First-principles data

Ba4PbAt4 [C2/m] / r2SCAN+rVV10 / enthalpy of formation -1.46 eV per atom
LaCoSi3 [I4mm] / r2SCAN / enthalpy of formation -0.62 eV per atom
C11H8Cl2N2OS [P-1] / r2SCAN+rVV10 / enthalpy of formation -0.12 eV per atom
RbAgB₂Br₈ [No. 148] / r2SCAN+rVV10 / enthalpy of formation -0.79 eV per atom
PbAuCl₃ [No. 14] / r2SCAN+rVV10 / enthalpy of formation -0.96 eV per atom
Sn₈Bi [No. 139] / r2SCAN / enthalpy of formation 0.23 eV per atom
C₁₆H₁₁AgF₂N₃O₂P [No. 2] / r2SCAN+rVV10 / enthalpy of formation -0.21 eV per atom
Hf₄ZnAl [No. 12] / r2SCAN / enthalpy of formation -0.24 eV per atom
Hg₆As₂Br₂Cl [No. 2] / r2SCAN+rVV10 / enthalpy of formation -0.24 eV per atom
Y₈PtP₃Te₄ [No. 166] / r2SCAN+rVV10 / enthalpy of formation -1.69 eV per atom
IrAsP [P21/c] / r2SCAN / enthalpy of formation -0.64 eV per atom
Ba₂SeS₆ [No. 2] / r2SCAN+rVV10 / enthalpy of formation -1.07 eV per atom
MnPd₅Al [No. 123] / r2SCAN / enthalpy of formation -0.48 eV per atom
Ba2CeCdS5 [Cmc21] / r2SCAN+rVV10 / enthalpy of formation -1.98 eV per atom
LaMnGe₃ [No. 194] / r2SCAN / enthalpy of formation -0.51 eV per atom
TbY3V4O16 [C222] / r2SCAN / enthalpy of formation -3.30 eV per atom
Ti₄Ta₂Mo [No. 2] / r2SCAN / enthalpy of formation 0.01 eV per atom
TiMoB₃ [No. 63] / r2SCAN / enthalpy of formation -0.86 eV per atom
YZn₂ [No. 74] / r2SCAN / enthalpy of formation -0.45 eV per atom; vs measured: formation enthalpy = -0.4968 eV/atom (powder, 298 K, zinc vapour pressure by dew point)
NaYbMnO3 [Cmcm] / r2SCAN+U / enthalpy of formation -2.35 eV per atom
BaPdCuSn₂ [No. 129] / r2SCAN / enthalpy of formation -0.55 eV per atom
Eu₂Au₆Al₃ [No. 167] / r2SCAN / enthalpy of formation -0.72 eV per atom
Mg2PSe [R3m] / r2SCAN / enthalpy of formation -1.00 eV per atom
Ba₂SrRuO₆ [No. 225] / r2SCAN / enthalpy of formation -2.33 eV per atom
CsU(PO₄)₂ [No. 12] / r2SCAN+U / enthalpy of formation -2.85 eV per atom
CaZrCl₆ [No. 163] / r2SCAN+rVV10 / enthalpy of formation -2.40 eV per atom
La₂GeSi₂ [No. 12] / r2SCAN / enthalpy of formation -0.73 eV per atom
LiTlThCl₆ [No. 163] / r2SCAN+rVV10 / enthalpy of formation -2.14 eV per atom
NaAg2AuCl8 [P2/m] / r2SCAN+rVV10 / enthalpy of formation -0.79 eV per atom
K₄Si(P₂S₆)₂ [No. 15] / r2SCAN+rVV10 / enthalpy of formation -0.84 eV per atom
V₂WSe₆ [No. 12] / r2SCAN+rVV10 / enthalpy of formation -0.69 eV per atom
C₁₄H₁₄CdN₂O₅S₂ [No. 15] / r2SCAN+rVV10 / enthalpy of formation -0.33 eV per atom